First-principles data

Crystal	Symmetry	System	Functional	Result	lab value
Pt2AuZn	P4/mmm	-	GGA-PBEsol	elastic constant C33 264.0 GPa; elastic constant C44 82.89 GPa; highest zone-centre vibration of the computed cell 188.3 cm⁻¹; Poisson's ratio (Hill average) 0.371; longitudinal speed of sound in a polycrystal 4.056 km/s; transverse speed of sound in a polycrystal 1.838 km/s	-
TiCo2Rh	P4/mmm	-	r²SCAN	elastic constant C33 348.4 GPa; elastic constant C44 173.8 GPa; highest zone-centre vibration of the computed cell 265.2 cm⁻¹; Poisson's ratio (Hill average) 0.275; longitudinal speed of sound in a polycrystal 6.681 km/s; transverse speed of sound in a polycrystal 3.721 km/s	-
dizirconium silicide	P4/nmm	-	HSE	elastic constant C33 295.9 GPa; elastic constant C44 81.83 GPa; Poisson's ratio (Hill average) 0.280; longitudinal speed of sound in a polycrystal 5.938 km/s; transverse speed of sound in a polycrystal 3.283 km/s; elastic Debye temperature 404.8 K	-
K2Na2PoTe	P4/nmm	SL with (m, n) = (2, 2)	GGA-PBEsol	elastic constant C33 28.12 GPa; elastic constant C44 8.61 GPa; median energy of the optical transitions 4.319 eV; Poisson's ratio (Hill average) 0.270; longitudinal speed of sound in a polycrystal 2.853 km/s; transverse speed of sound in a polycrystal 1.601 km/s	-
wurtzite zinc sulfide	-	-	r²SCAN	elastic constant C33 151.9 GPa; elastic constant C44 29.62 GPa; Poisson's ratio (Hill average) 0.304; longitudinal speed of sound in a polycrystal 5.506 km/s; transverse speed of sound in a polycrystal 2.921 km/s; elastic Debye temperature 360.5 K	C33 140 GPa (single crystal, ultrasonic), C44 28.6 GPa, Poisson's ratio 0.31 (single crystal); ZnS (sphalerite, F-43m): longitudinal speed of sound 5.31 km/s (mean value for mineral), transverse speed of sound 2.56 km/s (mean value for mineral); ZnS (zincblende, F-43m): Debye temperature 315 K
ZrTiSi	P4/nmm	1 + 1 superlattice	HSE	elastic constant C33 302.9 GPa; elastic constant C44 64.86 GPa; highest zone-centre vibration of the computed cell 369.1 cm⁻¹; Poisson's ratio (Hill average) 0.330	-
LaFeGe	P4/nmm	-	GGA-PBEsol	elastic constant C33 84.38 GPa; elastic constant C44 18.81 GPa; highest zone-centre vibration of the computed cell 281.2 cm⁻¹; Poisson's ratio (Hill average) 0.286; longitudinal speed of sound in a polycrystal 4.041 km/s; transverse speed of sound in a polycrystal 2.213 km/s	-
Ca2MgH6	P-3m1	-	GGA-PBEsol	elastic constant C33 110.9 GPa; elastic constant C44 49.39 GPa; highest zone-centre vibration of the computed cell 1365 cm⁻¹; Poisson's ratio (Hill average) 0.179; longitudinal speed of sound in a polycrystal 7.499 km/s; transverse speed of sound in a polycrystal 4.687 km/s	-
Pt2Al	I4/mmm	-	optPBE-vdW	elastic constant C33 235.4 GPa; elastic constant C44 56.82 GPa; Poisson's ratio (Hill average) 0.372; longitudinal speed of sound in a polycrystal 4.155 km/s; transverse speed of sound in a polycrystal 1.873 km/s; elastic Debye temperature 254.4 K	-
Rb2SrCaAs2	P-4m2	-	GGA-PBEsol	elastic constant C33 34.84 GPa; elastic constant C44 5.11 GPa; Poisson's ratio (Hill average) 0.305; longitudinal speed of sound in a polycrystal 3.118 km/s; transverse speed of sound in a polycrystal 1.652 km/s; elastic Debye temperature 166.0 K	-
bismuth selenoiodide	P6_3mc	-	optPBE-vdW	elastic constant C33 20.31 GPa; elastic constant C44 5.89 GPa; Poisson's ratio (Hill average) 0.279	-
CsZnAs	P6_3/mmc	-	r²SCAN	elastic constant C33 56.51 GPa; elastic constant C44 14.97 GPa; Poisson's ratio (Hill average) 0.221; longitudinal speed of sound in a polycrystal 3.628 km/s; transverse speed of sound in a polycrystal 2.172 km/s; elastic Debye temperature 228.6 K	-
BaPtInGe2	I4mm	-	GGA-PBEsol	elastic constant C33 127.8 GPa; elastic constant C44 36.15 GPa; highest zone-centre vibration of the computed cell 200.4 cm⁻¹; Poisson's ratio (Hill average) 0.294; longitudinal speed of sound in a polycrystal 3.871 km/s; transverse speed of sound in a polycrystal 2.091 km/s	-
La2NiCuAs2	P-6m2	-	GGA-PBEsol	elastic constant C33 138.2 GPa; elastic constant C44 50.34 GPa; highest zone-centre vibration of the computed cell 242.0 cm⁻¹; Poisson's ratio (Hill average) 0.288; longitudinal speed of sound in a polycrystal 4.722 km/s; transverse speed of sound in a polycrystal 2.575 km/s	-
NaLaNiCuAs2	P-6m2	SL with (m, n) = (2, 2)	HSE	elastic constant C33 51.29 GPa; elastic constant C44 28.18 GPa; Poisson's ratio (Hill average) 0.237; longitudinal speed of sound in a polycrystal 4.079 km/s; transverse speed of sound in a polycrystal 2.395 km/s; elastic Debye temperature 289.2 K	-
α-tantalum hemicarbide	P-3m1	-	r²SCAN	elastic constant C33 531.2 GPa; elastic constant C44 138.4 GPa; Poisson's ratio (Hill average) 0.267; longitudinal speed of sound in a polycrystal 5.621 km/s; transverse speed of sound in a polycrystal 3.168 km/s; elastic Debye temperature 437.4 K	-